Calculated properties

We ran r²SCAN on spinel Cu2GeO4 (I41/amd) and found that its theoretical density is 5.79 g/cm³, its energy relative to competing phases is 35 meV atom⁻¹ and its cohesive energy of the solid is 4.47 eV/atom. When tetragonal EuRh2P2 (I4/mmm) is calculated with r²SCAN, the incompressibility is 88 GPa. When beta2-Na2ThF6 is calculated with HSE, the theoretical E_g is 9.1 eV. When Sr3Ca5Ni (P3m1) is calculated with GGA-PBE, the heat of formation is 0.0 eV/atom. When monoclinic OsO2F (C2) is calculated with r²SCAN+rVV10, the theoretical density is 8.57 g/cm³, the energy relative to competing phases is 12 meV atom⁻¹ and the cohesive energy of the solid is 5.18 eV/atom. When tetragonal Ag2CdBr4 (I-4) is calculated with r²SCAN+rVV10, the average volume per atom is 30 Å³/atom. We ran a study of an altermagnet's splitting in HSE06 (with r²SCAN's k-mesh correction) on tetragonal KRuO2F (I4_1/a) (remark: from a coarse k-mesh) and found that its mean altermagnetic spin-splitting energy calculated with the HSE06 hybrid functional is 0.093 eV. We ran r²SCAN on hexagonal PdBe2 (P6_3/mmc) and found that its modulus of elasticity in shear is 71 GPa and its Young's modulus (Y) is 186 GPa. We ran r²SCAN on ArCsZnCl3 (P-1) and found that its average volume per atom is 32 Å³/atom. When orthorhombic W2NiBe2Si (Cmcm) is calculated with r²SCAN, the theoretical density is 11.64 g/cm³, the energy relative to competing phases is -78 meV atom⁻¹, the cohesive energy of the solid is 5.91 eV/atom and the DOS at E_F is 0.22 per eV per atom. When Ta2MoS6 (P63/mcm) is calculated with GGA-PBE, the theoretical density is 5.55 g/cm³, the energy relative to competing phases is 13 meV atom⁻¹, the cohesive energy of the solid is 5.54 eV/atom and the DOS at E_F is 0.59 per eV per atom. We ran HSE on orthorhombic perovskite BaHfS3 and found that its theoretical E_g is 2.0 eV. When Ba5CdSn3 (P63/mcm) is calculated with r²SCAN, the theoretical density is 5.26 g/cm³, the energy relative to competing phases is 128 meV atom⁻¹, the cohesive energy of the solid is 2.94 eV/atom and the DOS at E_F is 1.09 per eV per atom. When KAu (F-43m) is calculated with GGA-PBE, the theoretical smallest direct gap is 3.08 eV. When Ti4Fe3Rh (Im-3m) is calculated with r²SCAN, the average volume per atom is 14 Å³/atom. We ran r²SCAN on tetragonal Sr2Cu2NiO2S2 (I4/mmm) and found that its average volume per atom is 15 Å³/atom. In experiments on Sr2Cu2NiO2S2 (I4/mmm), the volume is 15.51 Å³/atom (diffraction).